Simulation summary

## orthorhombic ordered Mg$_{0.75}$Zn$_{0.25}$O in Pmm2, 4 GPa
DFT (PBEsol) results
remark: without LO-TO splitting
maximum zone-center phonon frequency (no LO-TO splitting): 564 cm^-1

## CaCuRuGe2 in I-4m2
HSE06 hybrid DFT results
E$_f$: -0.41 eV per atom

## monoclinic La$_4$Rh$_4$AgAu intermetallic in C2/m
r2SCAN meta-GGA results
average volume per atom: 23.4 Å^3/atom

## orthorhombic Bi$_2$OS$_2$ in Ibam
r2SCAN meta-GGA results
minimum optical phonon frequency ω$_{min}$ at the Γ point (imaginary modes negative): -81.21 cm^-1
average ε$_∞$: 10.77
static refractive index n(0) averaged over directions: 3.282

## rhombohedral Ta$_2$W$_3$Ru$_2$ intermetallic in R-3m
HISS results
average volume per atom: 15.6 Å^3/atom

## Ta2Co3Al in Cmmm
DFT (PBEsol) results
remark: without LO-TO splitting
maximum zone-center phonon frequency (no LO-TO splitting): 385 cm^-1

## Ag2YInI6 in R3
r2SCAN meta-GGA results
hole conductivity effective mass (directional harmonic mean): 1.353 m_0
ω$_{max}$(Γ) of the simulation cell: 150.8 cm^-1

## rhombohedral cesium silver bromide (CsAgBr$_2$) in R-3m
r2SCAN meta-GGA results
minimum optical phonon frequency ω$_{min}$ at the Γ point (imaginary modes negative): 45.90 cm^-1
average ε$_∞$: 3.456
static refractive index n(0) averaged over directions: 1.859
birefringence Δn (n$_e$ − n$_o$): -0.055

## orthorhombic PbSi$_3$CGe$_3$ in Amm2, +0.75% equibiaxial strain in (010)
HSE06 hybrid DFT results
electronic DOS in a window of about ±0.2 eV centered on the Fermi energy: 0.207 states/eV per atom
strain energy: 0.760 meV per atom
⟨σ$_∥$⟩ (tension positive): 0.823 GPa

## trigonal indium gallium aluminum arsenide (In$_2$GaAlAs$_4$) in P3m1
PET-OMAD-S (machine-learned potential) results
remark: without LO-TO splitting
maximum zone-center phonon frequency (no LO-TO splitting): 343 cm^-1

## tetragonal Rb$_2$HfCl$_4$Br$_2$ in I4/m
HSE06 hybrid DFT results
E$_f$: -2.05 eV per atom

## Cu3Au-type TaIr$_3$, 2 GPa
PET-MAD-S 1.6 (machine-learned potential) results
average volume per atom: 14.8 Å^3/atom
experiment: TaIr3 (Pm-3m) at ambient pressure: volume = 14.70 Å³/atom (diffraction)

## trigonal SnGeSi$_4$ in P3m1
GFN1-xTB (tight binding) results
minimum optical phonon frequency ω$_{min}$ at the Γ point (imaginary modes negative): 43.09 cm^-1

## monoclinic yttrium silver oxide (Y$_3$AgO$_6$) in P2/m
DFT (PBEsol) results
remark: doubtful
hole conductivity effective mass (directional harmonic mean): 1.851 m_0

## monoclinic Nb$_6$Cr intermetallic in C2/m, +0.5% uniaxial deformation along [100]
DFT (PBEsol) results
minimum optical phonon frequency ω$_{min}$ at the Γ point (imaginary modes negative): 96.22 cm^-1

## orthorhombic Tl$_2$Au$_2$Se$_3$S in Amm2, +2.4% uniaxial deformation along [010]
DFT (PBEsol) results
electronic DOS in a window of about ±0.2 eV centered on the Fermi energy: 0.113 states/eV per atom
strain energy: 1.075 meV per atom
σ (uniaxial, tension positive): 0.554 GPa

## tetragonal zirconium nickel silicide (ZrNi$_2$Si$_2$) in I4/mmm, keeping the TaNi$_2$Si$_2$ lattice
r2SCAN meta-GGA results
⟨d$_{NN}$⟩: 2.335 Å
Zr-site bond length averaged over the 16 nearest neighbours: 2.915 Å

## tetragonal MoAg$_2$Cu intermetallic in I4/mmm
r²SCAN-L results
calculated bandgap: 0.00 eV

## tetragonal magnesium silver indium selenide (Mg$_2$AgInSe$_4$) in I-42m, -0.75% equibiaxial strain in (100)
HSE06 hybrid DFT results
remark: without LO-TO splitting
maximum zone-center phonon frequency (no LO-TO splitting): 279 cm^-1

## monoclinic Ti$_4$RhAu$_7$ intermetallic in C2/m
PBEsol+SOC results
magnetic moment: 0.31 μB/atom

## orthorhombic magnesium aluminum indium selenide (MgAlInSe$_4$) in Imma
DFT (PBEsol) results
modulus of rigidity (Hill average): 22.56 GPa
E$_{VRH}$: 60.29 GPa
ω$_{max}$(Γ) of the simulation cell: 318.8 cm^-1
excess enthalpy over a mechanical mixture of Fd-3m MgAl$_2$Se$_4$ and Fd-3m MgIn$_2$Se$_4$: 10.85 meV per atom
Poisson's ratio (Voigt–Reuss–Hill average): 0.336
speed of sound (longitudinal, polycrystalline): 4.365 km/s

## monoclinic Cd$_3$Sc$_3$Sb$_3$SeS$_2$ in Cm
r2SCAN meta-GGA results
remark: doubtful
hole conductivity effective mass (directional harmonic mean): 1.270 m_0

## orthorhombic CuRh$_2$Al$_4$ intermetallic in Cmmm
rSCAN results
remark: doubtful: it includes the strain energy of another functional's geometry
E$_f$: -0.75 eV per atom

## Mg2CdZnSe4 in Pmm2
PET-MAD-S 1.6 (machine-learned potential) results
average volume per atom: 25.9 Å^3/atom